HSE06@PBE predicts that zinc-blende gallium phosphide (F-43m, No. 216) (at 2 GPa) has a calculated direct band gap of 3.001 eV. In experiments on GaP (F-43m) at ambient pressure, the smallest direct gap is 2.8 eV. r2SCAN meta-GGA predicts that In2NAs (R3m, No. 160) has a cell parameter a of 3.887 Å, a c lattice constant of 19.72 Å, a density of 6.151 g cm⁻³ and a mean nearest-neighbour distance of 2.297 Å. DFT (PBEsol) predicts that half-Heusler LiMgAs has an atomic volume of 19.4 Å³ per atom. DFT (PBEsol) predicts that ScGaAlN3 (P3m1, No. 156) (on the lattice of ScInAlN3) has a reciprocal of the direction-averaged inverse hole effective mass of 0.664 m₀. DFT (PBE) predicts that ZnCu (Pmma, No. 51) has a N(E) within ~0.2 eV of EF of 0.254 states/eV per atom and a mean magnitude of the group velocity on the Fermi surface of 11.56 10⁵ m/s. optB88-vdW predicts that LiMgPdSn (F-43m, No. 216) has an atomic volume of 17.5 Å³ per atom. Experiment gives LiMgPdSn (F-43m) a volume of 16.54 Å³/atom (diffraction). PET-OMat-S+D3(BJ) (machine-learned potential) predicts that HgZn2SeTe2 (I-4m2) has a compression modulus of 49 GPa. PET-OMAD-S (machine-learned potential) gives tantalum (Im-3m, No. 229) (at 4 GPa) a GH of 27.79 GPa, an isotropic Young's modulus in the Voigt–Reuss–Hill (VRH) scheme of 79.51 GPa, a single-crystal elastic constant C11 of 221.4 GPa, a single-crystal elastic constant C12 of 176.0 GPa, a single-crystal elastic constant C44 of 31.82 GPa and a νH of 0.431. Experiment gives Ta (Im-3m) at ambient pressure a shear modulus of 70 GPa and a Poisson's ratio of 0.342 (fiber). Experiment gives Ta (bcc, Im-3m) at ambient pressure a Young's modulus of 180 GPa, a C11 of 263.9 GPa (single crystal), a C12 of 157 GPa and a C44 of 82.49 GPa (single crystal, 300 K, adiabatic).